Computed values

According to PET-MAD-S 1.6 (machine-learned potential), orthorhombic Ti₂MoSi in No. 40 has a shear modulus (Hill average) of 89.95 GPa, a Young's modulus (Hill average) of 226.5 GPa, a Poisson's ratio (Hill average) of 0.259, a longitudinal speed of sound in a polycrystal of 6.722 km/s, a transverse speed of sound in a polycrystal of 3.833 km/s and an elastic Debye temperature of 515.4 K.
At the r2SCAN level, triclinic SnPb₃Ge₄Si₄ in No. 1 shows a density of states within about 0.4 eV of the Fermi level of 0.087 states/eV per atom, a highest zone-centre vibration of the computed cell of 414.9 cm⁻¹ and an energy of mixing from SnGeSi and PbGeSi in the C2/m structure of 4.479 meV/atom.
According to vdW-DF-cx, trigonal TiV₂S₃Se₃ in No. 156 (remark: doubtful: it includes the strain energy of another functional's geometry) has a formation energy of -1.00 eV per atom.
According to r²SCAN+rVV10, cubic Mn₂CoAl in No. 216 (ε_biax = -1.5% in the (110) plane) (remark: doubtful: the run may have ended in a false, metastable or unconverged electronic or spin state) has a net magnetic moment of 2.00 μB per atom. In experiments on unstrained Mn2CoAl (F-43m), the saturation moment per atom is 0.4875 μB (polycrystal, 5 K, SQUID).